Computed values

CdZnO2 in P3m1, No. 156, -2.25% biaxial strain in the (0001) plane; GGA-PBE; E_strain 6.593 meV per atom; half-trace of the in-plane stress tensor (compression negative) -3.291 GPa
K2MnPI in Ima2, spins ferromagnetic; HSE; calculated band gap E_g 1.53 eV
GaAlO3 in R3c, No. 161, +1.6% uniaxial strain along [0001]; GGA-PBEsol; calculated lowest direct band-gap energy E_dir 3.858 eV [expt.: GaAlO3 (alloy, R-3c): band gap = 6.45 eV (film, XPS energy-loss onset)]
h-ScN; PET-MAD-S 1.6+D3(BJ) (machine-learned potential); volume per atom 13.2 Å3/atom [expt.: ScN (Fm-3m): volume = 11.46 Å³/atom (diffraction)]
TaSe2, two-dimensional structure; LDA; lowest zone-center optical phonon frequency (negative if imaginary) 136.2 cm⁻¹
SiO2 in P6222, No. 180, -3.6% uniaxial strain along [1-100]; GGA-PBEsol; volume per atom 13.7 Å3/atom [expt.: unstrained SiO2 (P6222): volume = 13.23 Å³/atom (diffraction)]
MgZnSn4O10 in Amm2, No. 38; rigid-ion Morse (force field); volume per atom 12.9 Å3/atom
GeSi2N4 in P21/m, No. 11, +0.5% biaxial strain in the (010) plane; GGA-PBEsol; lattice parameter along the a axis 7.786 Å; unit cell dimension b 2.958 Å; unit-cell parameter c 7.812 Å; ρ 3.925 g/cm3; mean distance to the closest neighbouring atom 1.754 Å; shortest Si–X distance (X in the first shell) 1.738 Å
CdHgS2 in P3m1, No. 156; HSE06@PBE; calculated lowest direct band-gap energy E_dir 1.141 eV
ZnCdIn4Se8 in C2, No. 5, -0.5% uniaxial strain along [001]; PET-MAD-S 1.6 (machine-learned potential); volume per atom 28.2 Å3/atom
InBNP in P3m1, No. 156, -1.6% biaxial strain in the (0001) plane; GGA-PBEsol; calculated band gap E_g 0.00 eV
LaIn3 in Pm-3m, No. 221; GGA-PBE; lattice parameter along the a axis 4.800 Å; ρ 7.259 g/cm3; mean distance to the closest neighbouring atom 3.394 Å [expt.: a = 4.732 Å]
SnGe3 in P3m1, No. 156, +3% shear strain between [1-100] and [11-20]; PET-MAD-S 1.6 (machine-learned potential) (remark: without LO-TO splitting); ω_max(Γ) 273 cm⁻¹
NaLaZr2O6 in Imm2, No. 44, +1% uniaxial strain along [010]; GGA-PBEsol; lowest zone-center optical phonon frequency (negative if imaginary) -36.51 cm⁻¹; mean high-frequency relative permittivity 4.837; n_∞ (orientational average) 2.199
Ga5AlP3As3 in Pmm2, +2% uniaxial strain along [001]; GFN1-xTB (tight binding); volume per atom 23.0 Å3/atom
Sn4S5Se3 in Cm, No. 8, Cm order with 54% unlike pairs; LDA (remark: doubtful: it includes the strain energy of another functional's geometry); formation energy per atom -0.44 eV/atom
InGaS3 in R32, No. 155; r²SCAN+D3(BJ)-ATM; orientationally averaged effective hole mass (harmonic average) 0.656 m_e
BaSrTi2O6 in Pm; HSEsol; calculated band gap E_g 3.54 eV [expt.: Ba0.5Sr0.5TiO3 (alloy, Pm-3m): optical gap = 3.96 eV (film)]
Ga6Al2NAs7 in P3m1, No. 156; PBEsol+D3 (remark: doubtful: it includes the strain energy of another functional's geometry); formation energy per atom -0.26 eV/atom
Bi3AlO6 in R3; r²SCAN (remark: doubtful); orientationally averaged effective hole mass (harmonic average) 1.754 m_e
beta-quartz GeO2; PBE+D3(BJ); volume per atom 16.6 Å3/atom [expt.: GeO2 (P42/mnm): volume = 9.26 Å³/atom (diffraction)]
Pr2NiTiO6 in Fm-3m, No. 225, at 4 GPa; r²SCAN; net spin moment 0.60 μB per atom
Ga2NAs in R3m, No. 160; GGA-PBE; density of states within about 0.2 eV of the Fermi energy 0.091 states/eV per atom
ErS in F-43m, -2.25% biaxial strain in the (001) plane; PET-OMat-S (machine-learned potential); volume per atom 27.3 Å3/atom [expt.: unstrained ErS (Fm-3m): volume = 20.15 Å³/atom (diffraction)]